- Re2Zn [I4/mmm]: DFT (PBE) (remark: doubtful: it includes the strain energy of another functional's geometry) formation enthalpy 0.15 eV/atom
- Ge2PbSn [P-4m2]: DFT (PBEsol) formation enthalpy 0.16 eV/atom
- C2Ge2PbSi3 [P3m1]: PET-OMat-S (machine-learned potential) formation enthalpy 0.60 eV/atom
- F6Rb3Ru [I4/mmm]: DFT (PBEsol) formation enthalpy -2.25 eV/atom
- TiV2NbO8 [Cmmm]: DFT (r2SCAN) formation enthalpy -2.88 eV/atom
- FeIn2NiSm [I-4m2]: MACE-MPA-0 (machine-learned potential) (remark: doubtful: it relaxed to a cell whose proportions differ from the given one's by over 8%) formation enthalpy -0.01 eV/atom
- Al2B2N3P [Pmm2]: PBE+D3 formation enthalpy -0.53 eV/atom
- Mg2Au3Zn [R-3m]: MACE-MPA-0 (machine-learned potential) formation enthalpy -0.36 eV/atom
- C3Si7 [R3m]: DFT-LDA (remark: doubtful: it includes the strain energy of another functional's geometry) formation enthalpy 0.23 eV/atom
- β-Si3N4 [P63/m], started as P63/m: PBE+D3 (remark: doubtful: it includes the strain energy of another functional's geometry) formation enthalpy -1.17 eV/atom; vs experiment: formation enthalpy = -828 kJ/mol (powder, 298.15 K, fluorine combustion calorimetry)
- BiO3Ru [R3c]: DFT (PBE) (remark: doubtful: it includes the strain energy of another functional's geometry) formation enthalpy -0.77 eV/atom
- InGaAs2 [P3m1]: PET-OMat-S (machine-learned potential) formation enthalpy -0.25 eV/atom
- AlBNSb [R3m]: DFT (r2SCAN) formation enthalpy 0.05 eV/atom
- TiNbGe2Si2 [C2]: MACE-MPA-0 (machine-learned potential) formation enthalpy -0.46 eV/atom
- AsNa3 [P63/mmc]: rVV10 (remark: doubtful: it includes the strain energy of another functional's geometry) formation enthalpy -0.45 eV/atom; vs experiment: formation enthalpy = -205.02 kJ/mol (single crystal, 298.15 K)
- Mg5O6Zn [R3]: DFT (PBE) formation enthalpy -2.42 eV/atom
- Ru2Nb3N5 [R-3m]: DFT (PBE) formation enthalpy -0.33 eV/atom
- Sn2GePb [P-4m2]: PET-MAD-S 1.6 (machine-learned potential) formation enthalpy 0.10 eV/atom
- Dy2CrSbO7 [Imma]: PBE+U formation enthalpy -3.05 eV/atom
- K3Cd2Cl7 [I4/mmm]: DFT (r2SCAN) (remark: doubtful: it includes the strain energy of another functional's geometry) formation enthalpy -1.78 eV/atom
- BiS3Sb [R3m]: PBE+D3 formation enthalpy -0.35 eV/atom
- NiAs-type CrTe: LAK formation enthalpy -0.29 eV/atom
- MoS4W [P-3m1]: rev-vdW-DF2 formation enthalpy -1.00 eV/atom
- monoclinic O3Y2 [C2/m]: vdW-DF-cx formation enthalpy -3.92 eV/atom; vs experiment: O3Y2 (cubic, Ia-3): formation enthalpy = -455.4 kcal/mol (298 K)